With optB86b-vdW, we obtain for Ru₃Co₂Ni (P3̄m1) (on the lattice of Fe3Co2Ni) a magnetization M of 0.40 μB/atom. Calculations on a 2D sheet of ordered PtS₀.₅Te₀.₅ (+0.5% uniaxial strain along a shortest lattice vector) with r2SCAN meta-GGA yield an electronic DOS in a window of about ±0.2 eV centered on the Fermi energy of 0.523 states/eV per atom. Calculations on TaW₅N₆ (Pm) (+1.6% biaxial strain in the (001) plane, other dimensions held) with GGA-PBE yield an electronic DOS in a window of about ±0.4 eV centered on the Fermi energy of 0.495 states/eV per atom, an elastic strain energy of 12.46 meV per atom and a mean in-plane stress σ_∥ (positive = tensile) of 11.70 GPa. Calculations on BaLa₃As₃S (P6̄m2) with HSE06 hybrid DFT yield a calculated VBM–CBM gap of 1.23 eV. With GGA-PBE, we obtain for ordered Sn₀.₅Ge₀.₅O₂ (Cmmm) (+2% uniaxial strain along [001]) a maximum first-shell Sn–neighbour separation r_max of 2.095 Å and a ⟨ε_⊥⟩ of -0.700 %. With AM05, we obtain for ordered InP₀.₅As₀.₂₅Sb₀.₂₅ (P4̄2m) an E_form of -0.15 eV/atom. Calculations on ordered Sn₀.₂Si₀.₁Ge₀.₇C (C2) with GGA-PBE yield a CBM effective mass of 0.35 m_0. With PBE+U, we obtain for HfWO5 (Pmc21) a calculated direct band gap of 0.953 eV. With GGA-PBE, we obtain for β-Si₃N₄ an a-axis lattice constant of 7.664 Å, a unit-cell parameter c of 2.926 Å, a density ρ of 3.130 g/cc and an average nearest-neighbor distance ⟨d_NN⟩ of 1.745 Å. As measured, Si3N4 (P63/m) has a = 7.61, c = 2.92 Å (β) and a density of 3.187 g/cm³ (β, calculated from lattice constants). With GGA-PBE, we obtain for Bi₂O₂Se (I4/mmm) (-1.5% uniaxial strain along [001]) a lowest optical phonon frequency at Γ (imaginary shown as negative) of 26.45 1/cm. Calculations on zinc-blende PbSe with DFT-LDA (remark: doubtful: it includes the strain energy of another functional's geometry) yield a relative energy (rocksalt phase = 0) of 304.5 meV per atom. Calculations on Pb₂BiTaO₆ (I4/m) with SevenNet-0 (machine-learned potential) yield an E_form of -1.75 eV/atom. With PBE+D3(BJ), we obtain for C₅Si (P3m1) (+1.5% biaxial strain in the (0001) plane) a calculated direct band gap of 3.292 eV. Calculations on ZrCuSiAs (P4/nmm) with r2SCAN meta-GGA yield a volume of 16.2 Å³ per atom. With PBE+D3(BJ), we obtain for a 2D sheet of ordered Sb₂S₁.₅Se₀.₅Te (+1.2% uniaxial strain in its plane, at right angles to a shortest lattice vector) (remark: doubtful) an IP of 5.09 eV. Calculations on δ-WN with PET-OMAD-S (machine-learned potential) yield a volume of 10.1 Å³ per atom. Experimentally, it has a volume of 10.23 Å³/atom (diffraction). Calculations on A15 Cr₃Ge with DFT-LDA yield an electronic DOS in a window of about ±0.2 eV centered on the Fermi energy of 0.740 states/eV per atom. Calculations on B1 YN (-4.5% uniaxial strain along [110], other dimensions held) with GGA-PBE yield an elastic strain energy of 33.88 meV per atom and a uniaxial stress (+ tensile, − compressive) of -16.63 GPa. With GGA-PBEsol, we obtain for LiYS₂ (R3̄m) a G_VRH of 32.70 GPa, an E_VRH of 81.25 GPa, a single-crystal elastic constant C11 of 120.0 GPa, a single-crystal elastic constant C12 of 33.06 GPa and a single-crystal elastic constant C13 of 25.39 GPa. Calculations on YSi₂TaO₈ (I4̄m2) (+1% uniaxial strain along [100]) with SevenNet-l3i5 (machine-learned potential) yield an elastic strain energy of 1.164 meV per atom and a uniaxial stress (+ tensile, − compressive) of 3.228 GPa. With PBE+D3(BJ), we obtain for CdCl2-type NiCl₂ (-2% biaxial strain in the (0001) plane) a lowest optical phonon frequency at Γ (imaginary shown as negative) of 170.8 1/cm. With SevenNet-0 (machine-learned potential), we obtain for Cr2FeCoO6 (R3) (+0.5% biaxial strain in the (11-20) plane) an elastic strain energy of 0.343 meV per atom and a mean in-plane stress σ_∥ (positive = tensile) of 1.037 GPa. Calculations on LiAgBrI (R3m) with MACE-MPA-0 (machine-learned potential) yield a volume of 26.5 Å³ per atom. With PBE+D3(BJ), we obtain for ordered In₀.₅Ga₀.₅Se (P6₃mc) a lowest optical phonon frequency at Γ (imaginary shown as negative) of 18.18 1/cm.